Calculated properties

At the r2SCAN level, a film with its surfaces parallel to the (001) planes of chromium metal (Cr) (ca. 10 Å thick, outermost chromium exchanged for nickel) (remark: doubtful) shows a work function of 4.18 eV.
According to PBEsol, the (001) surface of rock-salt TiN [Fm-3m] (12.6 Å film) has a N(E) within ~0.2 eV of EF of 0.345 states/eV per atom.
According to r2SCAN, a neutral Ta-on-Si antisite defect (Ta_Si) (site 2 of 2) in YSi₂TaO₈ [No. 119] (36-atom supercell, referenced to the pure elements) has a formation enthalpy of 2.74 eV.
According to PBE, ZrTiSi2 [Pmn21] has a calculated electronic band gap of 0.00 eV.
According to HSE06@PBE, the GeZrO₄(010) surface [No. 65] (film 10.0 angstroms in thickness) has a calculated electronic band gap of 2.53 eV.
According to PBE+U, the Sr₂HfTiO₆(100) surface [No. 87] (film 11.2 angstroms in thickness) has an electron affinity of 2.70 eV.
At the HSE06@PBE level, the GaAl₂As₃(010) surface [No. 44] (film 18.3 angstroms in thickness) shows a calculated lowest direct bandgap of 2.225 eV.
At the PBEsol level, a neutral As vacancy (V_As) in rock-salt scandium arsenide (32-atom supercell) shows a N(E) within ~0.4 eV of EF of 0.259 states/eV per atom.
According to PBE, a neutral Pb vacancy (V_Pb) (site 2 of 3) in Pb₅S₄Te [No. 12] (30-atom supercell) has a mean outward relaxation of the nearest neighbours around the defect of 0.160 Å and a maximum displacement of a host atom from its unrelaxed position of 0.188 Å.
According to PBE, a (001) film of Co2GaAs (about 9 Å thick (on the ordered crystal's own axes)) (remark: doubtful) has a cell parameter a of 4.623 Å, a lattice constant b of 4.638 Å, a mean nearest-neighbour distance of 2.347 Å and a thickness between the outermost atoms of 7.970 Å.
At the PBEsol level, In substituting for Sn (site 3 of 3) in SnSiGe2 [P3m1] (1 in 9) shows a calculated highest occupied to lowest unoccupied eigenvalue gap of 0.000 eV.
According to r2SCAN, the (001) surface of W2MoSi6 [C222] (19.9 Å film) has a work function of 4.18 eV.
According to SevenNet-0 (machine-learned potential), Ba₆Sr₆Pb₄S₃O [No. 42] (remark: doubtful: the cell and its end members may not have kept one structure) has an enthalpy of mixing ΔH_mix from the P4̄m2 end members Ba₃Sr₃Pb₂O₂ and Ba₃Sr₃Pb₂S₂ of 16.08 meV/atom.
According to PBEsol, Al₄SnSiO₁₀ [No. 38] has a heat of formation of -2.70 eV atom⁻¹.
According to LDA, CdPtF6 [R-3] has a calculated widest band gap in the vicinity of the Fermi level of 2.046 eV and a calculated highest occupied to lowest unoccupied eigenvalue gap of 2.046 eV.
At the LDA level, vanadium replacing Mo in WMoSe₄ [No. 187] (1-in-4 doping, with -1.2% equibiaxial strain parallel to (0001)) (remark: doubtful) shows a total magnetization of the cell of 0.003 Bohr magnetons and a max. atomic spin moment ms of 0.001 Bohr magnetons.
According to PBEsol, the neutral Ti self-interstitial (Tiᵢ) in Zr₃TiO₈ [No. 121] (24-atom supercell, referenced to the pure elements) has a formation enthalpy of 0.87 eV.
According to PET-OMat-S (machine-learned potential), the In₂GaAs₂Sb(112̄0) surface [No. 156] (film 6.5 angstroms in thickness) has a surface energy per unit area of 0.38 J m-2.
At the MACE-MPA-0 (machine-learned potential) level, hexagonal close-packed aluminum shows a cell volume per atom of 16.5 Å³/atom. In the lab, Al (Fm-3m) shows a volume of 16.41 Å³/atom (diffraction).
At the LDA level, Pb substituting for Sb (site 1 of 2) in Sb4Se3Te3 [P-1] (1 in 12) (remark: doubtful: it includes the strain energy of another functional's geometry) shows a substitution energy of -0.28 eV.
According to PBE, Al3InGaP3As2 [Pm] (remark: doubtful: it includes the strain energy of another functional's geometry) has a heat of formation of -0.44 eV atom⁻¹.
At the PBEsol level, HfTa3C4 [P-43m] shows a cell volume per atom of 14.2 Å³/atom.
According to PBE, the (11-20) surface of InGaAlP3 [P3m1] (4.0 Å film) (remark: doubtful: it includes the strain energy of another functional's geometry) has a surface energy per unit area of 0.56 J m-2.
At the PBEsol level, a neutral Ta-on-Co antisite defect (Ta_Co) (site 1 of 2) in TaMoCo₃Ni₃ [No. 38] (32-atom supercell, referenced to the pure elements) shows a formation enthalpy of 1.46 eV.
According to LDA, B replacing Ge (B_Ge) in Sn₃SiGe₂C₆ [No. 8] (site fraction 1/6) (remark: doubtful: it includes the strain energy of another functional's geometry) has a substitution energy of 1.62 eV.
At the r2SCAN level, a neutral P vacancy (V_P) (site 2 of 4) in Hf₃Si₃P₈ [No. 44] (28-atom supercell) shows a N(E) within ~0.4 eV of EF of 0.285 states/eV per atom.
According to PBEsol, calcium fluoride (CaF₂) [No. 225] has a static dielectric constant κ of 8.0. In the lab, it shows a static permittivity of 6.8 (at 300 K, by the method of substitution, on single crystals).
According to PBE, a film with its surfaces parallel to the (112̄0) planes of titanium(II) sulfide (TiS) (ca. 8 Å thick, outermost sulfur exchanged for selenium) has a N(E) within ~0.2 eV of EF of 0.686 states/eV per atom, a spin polarization around the Fermi energy of 28.31 % and a max. atomic spin moment ms of 0.906 Bohr magnetons.
According to PBE, Te replacing S (Te_S) in a sheet of B₆C₃SeS₂ (site fraction 1/6) (remark: doubtful) has a VBM depth below vacuum of 4.50 eV.
According to PBEsol, the SrPtIn₂(001) surface [No. 63] (film 3.9 angstroms in thickness) (remark: doubtful) has a N(E) within ~0.2 eV of EF of 1.122 states/eV per atom.
According to PBEsol, a neutral Mg vacancy (V_Mg) (site 1 of 2) in MgZn₂O₃ [No. 156] (36-atom supercell) (remark: doubtful: the moment doesn't fit the electron count, so bands are partly filled on this k-mesh) has a total magnetization of the cell of 1.755 Bohr magnetons and a max. atomic spin moment ms of 0.304 Bohr magnetons.
At the PBEsol level, the HfSn(112̄0) surface [No. 166] (film 9.6 angstroms in thickness) shows a mean nearest-neighbour distance of 2.957 Å, a film thickness t from the outermost nuclear positions of 8.061 Å and a smallest interatomic separation of 2.864 Å.